Calculated properties

compound  space group  system  theory  remark  result  observed
ordered Cd0.5Mg0.5S0.75Se0.25  P3m1  -  MACE-MPA-0 (machine-learned potential)  -  polycrystalline shear modulus in the Voigt-Reuss-Hill approximation 15.84 GPa; E_VRH 42.92 GPa; elastic stiffness constant C11 72.20 GPa; elastic stiffness constant C12 43.83 GPa; elastic stiffness constant C13 33.16 GPa; elastic stiffness constant C33 78.61 GPa  -
Mo3ReS8  P-6m2  under 0.5 GPa  PBE+D3(BJ)  -  relative volume variation -0.954 %  -
wurtzite CdSe  P63mc  -  SevenNet-l3i5 (machine-learned potential)  without LO-TO splitting  highest phonon wavenumber at q = 0 (without LO–TO splitting) 171 cm⁻¹  -
YIr2Si2  I4/mmm  under 9 GPa  DFT-r2SCAN  -  volume 16 A^3/atom  YIr2Si2 (P4/nmm) at ambient pressure: volume 16.12 Å³/atom (293 K, diffraction)
GeSb2Se4  I-4m2  -  PET-MAD-S 1.6 (machine-learned potential)  -  heat of formation -0.1 eV atom⁻¹  -
Al3PAs2  I-4m2  -  PET-OMAD-S (machine-learned potential)  without LO-TO splitting  highest phonon wavenumber at q = 0 (without LO–TO splitting) 420 cm⁻¹  -
ordered Cd0.25Zn0.75O  Pm  -1% axial strain in the [010] direction  MACE-MPA-0 (machine-learned potential)  -  volume 13 A^3/atom  -
In3BN4  Pm  -  GFN1-xTB (tight binding)  -  wavenumber of the lowest-lying optical phonon at the Brillouin zone centre (negative if imaginary) -464.0 cm⁻¹  -
Al2PBr  -  atomically thin sheet  PBE+D3(BJ)  -  CBM depth below vacuum 4.2 eV  -
ordered TaSi0.5Ge0.5  Immm  -  DFT-PBEsol  -  computed E_g 0.0 eV  -
ordered Ta0.5Nb0.5Al3  P4/mmm  +1% (001) biaxial strain, out-of-plane dimension fixed  TPSS  -  DOS within ~0.2 eV of E_F 0.134 states/eV per atom  -
BaNi2PAs  P4mm  non-spin-polarized  WC  doubtful  DOS within ~0.4 eV of E_F 0.712 states/eV per atom  -